DFT results

Q: What does rev-vdW-DF2 give for Te₃Se₄ in C2/m (at 3 GPa)?
A: The cell volume per atom is 27 Å^3/atom.

Q: What does PET-OMat-S (machine-learned potential) give for W₂Hf₂SSe₇ in P3m1 (remark: doubtful: it includes the strain energy of another functional's geometry)?
A: The E_f is -0.8 eV/atom.

Q: What does DFT-PBEsol give for YScCu2O2Se2 in P4mm?
A: The me* is 2.11 m₀.

Task: estimate the DFT-r2SCAN result for HfNb₂Pb₃O₉ in P3̄m1.
Answer: cell volume per atom 14 Å^3/atom

Q: What does DFT-PBEsol give for CdMg3Se4 in Pmm2?
A: The cell volume per atom is 27 Å^3/atom.

Q: What does DFT-r2SCAN give for InOsO₄ in P2₁/c?
A: The cell volume per atom is 12 Å^3/atom.

Q: What does HSE06+D3(BJ) give for VWS4 in C2/m?
A: The theoretical E_gap is 0.0 eV.

Q: What does SOGGA give for Zn₂Hg₂S₃Te in R3m ((112̄0) in-plane biaxial strain of -1%)?
A: The theoretical E_gap is 0.0 eV.

Q: What does PET-OMat-S (machine-learned potential) give for SrPd5Ge2 in Immm?
A: The bulk modulus K is 99 GPa.

Q: What does DD-r2SCANH give for chalcopyrite CuBS₂?
A: The theoretical direct band gap is 2.721 eV.
Experimentally, it has an optical gap of 3.61 eV (at an unstated temperature, by diffuse reflectance, on a powder).

Q: What does optPBE-vdW give for Mg2Ga2O2Se3 in P-3m1?
A: The G_Hill is 12.93 GPa, the Young's modulus E in the Hill approximation is 35.00 GPa, the elastic modulus C11 is 83.23 GPa, the elastic modulus C12 is 57.44 GPa, the elastic modulus C13 is 13.21 GPa and the elastic modulus C33 is 53.31 GPa.

Task: estimate the WC result for CoNi3Ge2 in P4mm (+1.6% biaxial strain in the (001) plane).
Answer: density of electronic states g(E) within roughly 0.2 eV on either side of the Fermi level 0.720 states/eV per atom

Q: What does DD-PBE0 give for C₁₈H₁₀Te₂ in P2₁/c?
A: The theoretical E_gap is 3.3 eV.

Task: estimate the mBEEF result for Co₅Zr in F4̄3m.
Answer: cell volume per atom 13 Å^3/atom

Q: What does DFT-r2SCAN give for RhYH₆ in R3̄m?
A: The me* is 0.54 m₀.

Task: estimate the DFT-PBEsol result for monoclinic WZnO₄ ((010) in-plane biaxial strain of +1%).
Answer: E_strain 1.544 meV/atom and average in-plane normal stress (+ tensile, − compressive) 2.476 GPa

Task: estimate the DFT-r2SCAN result for Pb₃CaGe₂O₈ in C2 (under uniaxial strain of -1% in the [010] direction).
Answer: theoretical E_gap 3.4 eV

Task: estimate the r2SCANh result for Sb2Te3 in R-3c (-1% uniaxial strain along [1-100]).
Answer: cell volume per atom 40 Å^3/atom
In the lab, unstrained Sb2Te3 (R-3m) shows a volume of 31.24 Å³/atom (diffraction).

Task: estimate the DFT-HSE06 result for Lu₄SbSe₃ in I4/mmm.
Answer: density of electronic states g(E) within roughly 0.2 eV on either side of the Fermi level 0.363 states/eV per atom, G_Hill 41.32 GPa, Young's modulus E in the Hill approximation 106.2 GPa, elastic modulus C11 199.5 GPa, elastic modulus C12 24.16 GPa and elastic modulus C13 21.58 GPa

Q: What does DFT-PBEsol give for Ga₂Fe₆N in P4/mmm ((001) in-plane biaxial strain of +2.4%)?
A: The density of electronic states g(E) within roughly 0.2 eV on either side of the Fermi level is 0.821 states/eV per atom, the spin polarization around the Fermi energy is -39.18 %, the maximum local spin moment is 2.173 μ_B, the E_strain is 8.111 meV/atom and the average in-plane normal stress (+ tensile, − compressive) is 4.403 GPa.

Q: What does r2SCAN+rVV10 give for ZrHfS₂Se₂ in P1?
A: The cell volume per atom is 24 Å^3/atom.

Task: estimate the DFT-r2SCAN result for Pt₅CrP in P4/mmm (ferromagnetic (110) sheets with alternating magnetization).
Answer: density of electronic states g(E) within roughly 0.4 eV on either side of the Fermi level 0.677 states/eV per atom, maximum local spin moment 3.444 μ_B and energy difference ΔE relative to the ferromagnetically initialised solution 70.25 meV per Cr atom

Q: What does AM05 give for PdRuSb in F4̄3m?
A: The E_f is 0.0 eV/atom.

Q: What does PBEsol+DMFT give for NbReS₄ in R3m (at the lattice parameters of ReVS₄)?
A: The theoretical E_gap is 0.0 eV.
Experiment gives NbReS4 (alloy, P-6m2) an optical gap of 1.03 eV (1 layer, FTIR absorption onset).